DFT results

HSE06 gives Ba6 Ca2 O18 Ru3 Ta1 (P3m1) a calculated min. direct gap of 2.68 eV.

HSE06 predicts that Mg2InSbN4 (Pmn21) has a calculated min. direct gap of 2.29 eV, a calculated SOC-corrected band gap of 2.29 eV, a ρ_calc of 5.12 g cm⁻³ and a decomposition energy (negative if stable) of 84 meV per atom.

HSE06 gives half-Heusler LiMgSb a calculated min. direct gap of 2.18 eV and a calculated SOC-corrected band gap of 1.26 eV.

HSE06 predicts that 15R-ZnS (R3m) has a calculated min. direct gap of 3.34 eV, a ρ_calc of 4.05 g cm⁻³ and a decomposition energy (negative if stable) of -603 meV per atom. In experiments on ZnS (phase not stated), the density is 4 g/cm³. In experiments on ZnS (sphalerite, F-43m), the band gap is 3.8 eV (p-type).

r²SCAN+U predicts that CeMoO4 (C2/c) has a calculated min. direct gap of 0.40 eV.

HSE06+D3 predicts that MoSeS (P-3m1) has a calculated min. direct gap of 2.17 eV, a calculated SOC-corrected band gap of 1.01 eV, a ρ_calc of 6.41 g cm⁻³ and a decomposition energy (negative if stable) of 20 meV per atom. Experiment gives MoSeS (P3m1) an optical gap of 1.78 eV (film, 1 layer, 0 K, photoluminescence of the neutral exciton).

HSE06 predicts that Ba3AlAs3 (Cmce) has a calculated min. direct gap of 1.30 eV and a calculated SOC-corrected band gap of 1.21 eV.

HSE06+D3 gives Cs1 K1 O3 Sn2 (R-3m) a calculated min. direct gap of 1.65 eV, a calculated SOC-corrected band gap of 1.56 eV, a ρ_calc of 4.75 g cm⁻³ and a decomposition energy (negative if stable) of 22 meV per atom.

HSE06 gives Ag3 P1 S4 (Pmn2_1) a calculated min. direct gap of 2.24 eV and a calculated SOC-corrected band gap of 2.24 eV. Measurements on Ag3 P1 S4 (Pmn21) find a band gap of 2.43 eV (powder, diffuse reflectance).

HSE06 predicts that Al1 In2 P3 (I-4m2) has a calculated min. direct gap of 2.10 eV and a calculated SOC-corrected band gap of 2.06 eV.

HSE06 predicts that Mg3 Te4 Zn1 (P-43m) has a calculated min. direct gap of 2.76 eV, a calculated SOC-corrected band gap of 2.47 eV, a ρ_calc of 4.14 g cm⁻³ and a decomposition energy (negative if stable) of 12 meV per atom.

r²SCAN+rVV10 gives NiAs-type MgTe (P6_3/mmc) a calculated min. direct gap of 2.79 eV. When MgTe (F-43m) is measured, the band gap is 3.5 eV (quoted in the Experimental column of Table 1).